Computed values

Compound, Symmetry, Functional, Remark, Calculated band-gap energy [eV], measured
AuKTe, Pmma, HSE06 hybrid DFT, -, 2.11, -
hexagonal GST-225, P-3m1, HSE06 hybrid DFT, -, 0.47, optical gap 0.5 eV (hexagonal)
MoTiB4, P6/mmm, r2SCAN meta-GGA, -, 0.00, -
Cd5Rb4O7, C2/c, r2SCAN meta-GGA, -, 1.15, -
Ta2CN, P63/mmc, r2SCAN meta-GGA, -, 0.00, -
InNi2La2, Cmmm, r2SCAN meta-GGA, -, 0.00, "InNi2La2 (tetragonal Mo2FeB2 type, P4/mbm): band gap 0 eV (metallic, no gap)"
rhombohedral LaGaO3, R-3c, HSE06 hybrid DFT, -, 5.47, "LaGaO3 (orthorhombic perovskite, Pnma): band gap 4.4 eV"
calcite-type InBO3, R-3c, HSE06 hybrid DFT, -, 4.79, "band gap 5.3 eV (calcite type, powder)"
HfLiKTe3, P21/m, r2SCAN meta-GGA, -, 0.81, -
Sc2Pr2SrO7, I4/mmm, HSE06 hybrid DFT, 4f levels left out, 5.07, -
gamma-silver(I) iodide, -, an optimally tuned hybrid with spin-orbit coupling, -, 3.05, band gap 2.8 eV (zincblende)
Pb2CaO3, Immm, r2SCAN meta-GGA, -, 0.86, -
β-thallium tellurite, -, r2SCAN+rVV10, -, 2.52, -
Al4OsMoLi2, P4/mmm, DFT (PBEsol), -, 0.00, -
Zr3O4F4, P-43m, HSE06 hybrid DFT, -, 5.76, -
ThLi2F6, Fm-3m, r2SCAN meta-GGA, -, 5.58, -